Sc2CrC3 (Pbam): calculated and measured properties

Volume. Calculations give 11.13 Å³/atom with r2SCAN. Experiment gives 11.17 Å³/atom (diffraction).